LAK run on SiGeO4 (P21/c) finished: calculated bandgap = 3.73 eV
rigid-ion Morse (force field) run on cubic Cu₂O (red copper oxide) (Pn3̄m, No. 224) finished: cell volume per atom = 13.0 Å^3/atom; vs experiment: volume = 12.97 Å³/atom (diffraction)
SevenNet-0 (machine-learned potential) run on tetragonal HfNb₂N₃ (I4/mmm, No. 139) finished: cell volume per atom = 11.5 Å^3/atom
DFT-PBEsol run on hexagonal CoZn (P6̄m2, No. 187), +2.25% biaxial strain in the (0001) plane, other dimensions held finished: mean density of states in a window of roughly ±0.2 eV centred on EF = 1.161 states/eV per atom, average Fermi velocity = 2.516 10⁵ m/s, near-EF spin polarization = -64.65 %, largest single-site spin moment (m_max) = 1.350 μB, E_strained − E_unstrained = 12.34 meV/atom, ⟨σ∥⟩ (tension positive) = 7.666 GPa
HSE06@PBE run on MgCd2ZnSe4 (Amm2), -3.6% uniaxial strain along [100], other dimensions held finished: calculated minimum direct energy gap = 1.961 eV
mBJ run on monoclinic WO3 (P21/c), +3% biaxial strain in the (001) plane finished: calculated bandgap = 2.22 eV; vs experiment: WO3 (P21/c): band gap = 2.6 eV (n-type)
DFT (LDA) run on orthorhombic CaHfCo₅Ni₅ (Cmm2, No. 35), -1.2% uniaxial strain along [010] finished: cell volume per atom = 12.2 Å^3/atom
LDA (VWN) run on tetragonal Eu₂CdZn (P4/mmm, No. 123), at 3 GPa (remark: doubtful) finished: mean density of states in a window of roughly ±0.2 eV centred on EF = 1.278 states/eV per atom, near-EF spin polarization = 63.25 %
DFT (r2SCAN) run on B2 AlRu finished: cell volume per atom = 13.4 Å^3/atom; vs experiment: volume = 13.39 Å³/atom (diffraction)
DFT (r2SCAN) run on monoclinic Na₂Ti₄Cr₂O₁₃ (C2/m, No. 12) finished: largest single-site spin moment (m_max) = 2.170 μB
MACE-MPA-0 (machine-learned potential) run on tetragonal NbZrAlN₃ (I4mm, No. 107) finished: ΔEf = -1.18 eV atom⁻¹
revTPSS run on orthorhombic Ti₂NbTaSi₈ (Pmm2, No. 25) finished: mean density of states in a window of roughly ±0.4 eV centred on EF = 0.375 states/eV per atom
MACE-MPA-0 (machine-learned potential) run on W2MoN3 (R32), R32 order with 42% unlike pairs finished: cell volume per atom = 9.9 Å^3/atom
WC run on C, sheet, -0.8% biaxial strain in its plane finished: E_strained − E_unstrained = 5.718 meV/atom, average in-plane stress (tensile positive) = -3.557 N/m
PBE+D3 run on quartz (silicon(IV) oxide) (P3₂21, No. 154) finished: ΔE relative to C2/c = -13.19 meV/atom
DFT-PBE run on hexagonal TiWN₂ (P6̄m2, No. 187), -1% biaxial strain in the (0001) plane finished: cell volume per atom = 9.7 Å^3/atom